Calculations on La2PtGe (space group Amm2) with optB88-vdW yield a volume of 26.5 A^3/atom.

Calculations on Mg4Cd2TeSe5 (space group P1) with PET-OMAD-S (machine-learned potential) yield a volume of 27.9 A^3/atom.

Calculations on wurtzite GaP (space group P63mc) with PBEsol yield a volume of 20.1 A^3/atom. Measurements on GaP (F-43m) find a volume of 20.24 Å³/atom (diffraction).

With HISS, we obtain for Ga6N2P3As (space group P3m1) ((0001) biaxial strain, ε = +2%) a volume of 17.8 A^3/atom.

Calculations on Tl2ZnSe4 (space group I-4) with r2SCAN yield a volume of 28.4 A^3/atom.

Calculations on LaY2NO2 (space group P-3m1) with MACE-MPA-0 (machine-learned potential) yield a volume of 15.1 A^3/atom.

Calculations on rock-salt GaN (space group Fm-3m) ((110) biaxial strain, ε = +1.5%) with TM yield a volume of 9.7 A^3/atom. As measured, unstrained GaN (P63mc) has a volume of 11.52 Å³/atom (diffraction).

With vdW-DF3-opt2, we obtain for Ta3Te4 (space group P63/m) a volume of 25.7 A^3/atom.

With HSEsol, we obtain for Fe3Ni3Ga2 (space group Fmmm) (remark: doubtful: it relaxed to a cell whose proportions differ from the given one's by over 8%) a volume of 11.9 A^3/atom.

Calculations on IrTlS2 (space group R-3m) with PBEsol yield a volume of 19.8 A^3/atom.

With HSE06, we obtain for Co2Fe7 (space group P-31m) (remark: doubtful: the cells may be in different spin or electronic states, so their differences needn't come from the stated change) a volume of 10.1 A^3/atom.

With r2SCAN, we obtain for SnPbMgS3 (space group P3m1) a volume of 23.0 A^3/atom.

With r2SCAN, we obtain for NbTe (space group P63/mmc) a volume of 21.7 A^3/atom.

With PBEsol, we obtain for IrRuGeSi (space group Cmmm) a volume of 13.4 A^3/atom.

Calculations on PdNiLaAs2 (space group I-4m2) ((110) biaxial strain, ε = +1%) with rMS-RPBEl yield a volume of 18.5 A^3/atom.

With PET-OMAD-S (machine-learned potential), we obtain for BaSrTe2 (space group P4/mmm) a volume of 39.2 A^3/atom.

Calculations on La2PdAgGe2 (space group P-6m2) with r²SCAN+SOC yield a volume of 23.8 A^3/atom.

Calculations on Al2SSe2 (space group Imm2) with PET-OMat-S (machine-learned potential) yield a volume of 25.2 A^3/atom.

With r²SCAN+SOC, we obtain for Zn2HgMg2Te5 (space group R3m) (external pressure of 2 GPa) a volume of 30.6 A^3/atom.

Calculations on 1T-Gd2CCl2 (space group P-3m1) with HSE06+D3(BJ) yield a volume of 21.7 A^3/atom. Measurements on Gd2CCl2 (P-3m1) find a volume of 23.20 Å³/atom (diffraction).

Calculations on ZnBeSe2 (space group P3m1) with r2SCAN yield a volume of 20.0 A^3/atom.

With r²SCAN50, we obtain for Al2In3As5 (space group R3m) (+3% axial strain in the [0001] direction) a volume of 25.8 A^3/atom.

Calculations on FeV3 (space group Pm-3n) ((001) biaxial strain, ε = -2.25%) with r2SCAN yield a volume of 11.9 A^3/atom.

With HSE06+D3(BJ), we obtain for In2Ga2Se3Te (space group Cm) (-1% biaxial strain in the (100) plane) a volume of 26.7 A^3/atom.

With r²SCAN-L, we obtain for Al3Cu2Sc (space group P6/mmm) a volume of 15.5 A^3/atom.

With PBEsol, we obtain for Ca3ZnAl3In2 (space group P-62m) a volume of 22.7 A^3/atom.

Calculations on Pt6HfSi4 (space group P-6m2) with r2SCAN yield a volume of 15.3 A^3/atom.

Calculations on Zr2Ge (space group P4/nmm) with r²SCAN+rVV10 yield a volume of 20.0 A^3/atom.

With r²SCAN+D3(BJ), we obtain for SnSiSe4 (space group P-1) a volume of 24.0 A^3/atom.

With r2SCAN, we obtain for CaSrSi (space group P42/mmc) a volume of 34.0 A^3/atom. Experiment gives CaSrSi (Pnma) a volume of 30.63 Å³/atom (diffraction).

With PET-OMAD-S (machine-learned potential), we obtain for wurtzite ZnSe (space group P63mc) a volume of 22.4 A^3/atom. Measurements on it find a volume of 22.39 Å³/atom (diffraction).

With r2SCAN, we obtain for HfZrSi2 (space group Amm2) a volume of 17.2 A^3/atom.